DFT results

NbAu4 in I4/m
functional: vdW-DF-cx
remark: without LO-TO splitting
top zone-centre optical mode: 170 cm⁻¹

CaMgAu2 in P4/mmm, sheared by +3.6% between the [100] and [001] axes
functional: PET-MAD-S 1.6 (machine-learned potential)
remark: without LO-TO splitting
top zone-centre optical mode: 245 cm⁻¹

RuSn2 in I4/mcm, (100) biaxial strain, ε∥ = +1.6%, ε⊥ = 0
functional: PBEsol
remark: without LO-TO splitting
top zone-centre optical mode: 217 cm⁻¹

ordered PbSe0.5Te0.5 in P-3m1
functional: SG4
remark: without LO-TO splitting
top zone-centre optical mode: 124 cm⁻¹

CoMoCu in P4/nmm
functional: r²SCAN
remark: without LO-TO splitting
top zone-centre optical mode: 265 cm⁻¹

BaPb3S4 in Cmmm, +0.8% [010] uniaxial strain
functional: r²SCAN
remark: without LO-TO splitting
top zone-centre optical mode: 250 cm⁻¹

BaWF6 in Fm-3m, +2% [001] uniaxial strain
functional: SevenNet-l3i5 (machine-learned potential)
remark: without LO-TO splitting
top zone-centre optical mode: 589 cm⁻¹

SrMg2Se3 in Immm
functional: SG4
remark: without LO-TO splitting
top zone-centre optical mode: 249 cm⁻¹

ZnTl2SnAs4 in I-42m, keeping the ZnTl2SnP4 lattice
functional: MACE-MPA-0 (machine-learned potential)
remark: without LO-TO splitting
top zone-centre optical mode: 262 cm⁻¹

Cu2MgGeTe4 in I-42m
functional: PET-OMat-S+D3(BJ) (machine-learned potential)
remark: without LO-TO splitting
top zone-centre optical mode: 271 cm⁻¹

NiAlGe in F-43m
functional: rev-vdW-DF2
remark: without LO-TO splitting
top zone-centre optical mode: 267 cm⁻¹

BaSn2Te3 in P-3m1
functional: AM05
remark: without LO-TO splitting
top zone-centre optical mode: 135 cm⁻¹

2H-MoTe2 in P63/mmc, +1.5% shear strain between [1-100] and [0001]
functional: r²SCAN+rVV10
remark: without LO-TO splitting
top zone-centre optical mode: 293 cm⁻¹
experiment: unstrained MoTe2 (P63/mmc): highest zone-centre phonon = 290 cm⁻¹ (micro-Raman)

MgZn2Al3 in Cmmm
functional: HSE06
remark: without LO-TO splitting
top zone-centre optical mode: 302 cm⁻¹

BaBi2ZrO6 in R-3
functional: MACE-MPA-0 (machine-learned potential)
remark: without LO-TO splitting
top zone-centre optical mode: 594 cm⁻¹

AgSnGaF6 in P3, +3% biaxial strain in the (0001) plane, other dimensions held
functional: PBEsol
remark: without LO-TO splitting
top zone-centre optical mode: 487 cm⁻¹

TiRu3RhAl3 in Amm2
functional: MACE-MPA-0 (machine-learned potential)
remark: without LO-TO splitting
top zone-centre optical mode: 325 cm⁻¹

ordered In0.75Ga0.25As in P-4m2, (110)-plane biaxial strain: +1.5%
functional: BEEF-vdW
remark: without LO-TO splitting
top zone-centre optical mode: 227 cm⁻¹

LaAgSn in P6_3mc
functional: PBEsol
remark: without LO-TO splitting
top zone-centre optical mode: 158 cm⁻¹

YGa2AlN4 in I-4
functional: r²SCAN
remark: without LO-TO splitting
top zone-centre optical mode: 654 cm⁻¹

marcasite FeTe2 in Pnnm, at 1.5 GPa
functional: r²SCAN
remark: without LO-TO splitting
top zone-centre optical mode: 276 cm⁻¹

Hf2Ta3Pt in R-3m
functional: PET-OMAD-S (machine-learned potential)
remark: without LO-TO splitting
top zone-centre optical mode: 239 cm⁻¹

TaNb2W2Ru in Cmmm
functional: PBEsol
remark: without LO-TO splitting
top zone-centre optical mode: 237 cm⁻¹

molybdenum(VI) oxide-II in P2_1/m, +0.75% [001] uniaxial strain
functional: rVV10
remark: without LO-TO splitting
top zone-centre optical mode: 995 cm⁻¹
experiment: unstrained MoO3 (Pnma): highest zone-centre phonon = 996 cm⁻¹ (298 K, b_u Mo-O stretch, infrared)

MgPt5 in Cmmm
functional: r²SCAN
remark: without LO-TO splitting
top zone-centre optical mode: 289 cm⁻¹

NbTi3Sb2P2 in P3m1, +3% [0001] uniaxial strain
functional: PBEsol
remark: without LO-TO splitting
top zone-centre optical mode: 427 cm⁻¹

gupeiite (triiron silicide)
functional: r²SCAN
remark: without LO-TO splitting
top zone-centre optical mode: 346 cm⁻¹

ordered AlAs0.5Sb0.5 in Pmn2_1
functional: PET-OMAD-S (machine-learned potential)
remark: without LO-TO splitting
top zone-centre optical mode: 346 cm⁻¹

Cd3Ag in Cmmm
functional: SOGGA
remark: without LO-TO splitting
top zone-centre optical mode: 165 cm⁻¹

FrNa2AsS4 in I-42m
functional: r²SCAN+D3(BJ)
remark: without LO-TO splitting
top zone-centre optical mode: 407 cm⁻¹

Ag2HgGeSe2Te2 in Fmm2, -1.5% [100] uniaxial strain
functional: PET-MAD-S 1.6 (machine-learned potential)
remark: without LO-TO splitting
top zone-centre optical mode: 236 cm⁻¹

Ag2CdSiS2Se2 in Fmm2
functional: PET-OMAD-S (machine-learned potential)
remark: without LO-TO splitting
top zone-centre optical mode: 460 cm⁻¹